| Compound | Space group | System | expt. | Functional | Remark | net magnetization [Bohr magnetons per atom] |
|---|---|---|---|---|---|---|
| magnesium nickel iron oxide (MgNiFe4O8) | R3m, #160 | -2.4% equibiaxial strain in (0001), other strain components zero | MgNiFe4O8 (alloy, Fd-3m): saturation moment per atom = 0.2132 μB (nanostructure, 5 K, SQUID saturation magnetization) | DFT (PBEsol) | not the ground state; doubtful: a reported test of magnetic order or of stability may not show what is said of it | 0.43 |
| CaCu5-type LaCo5 | - | - | saturation moment per atom = 1.21 μB | DFT (PBE) | - | 1.14 |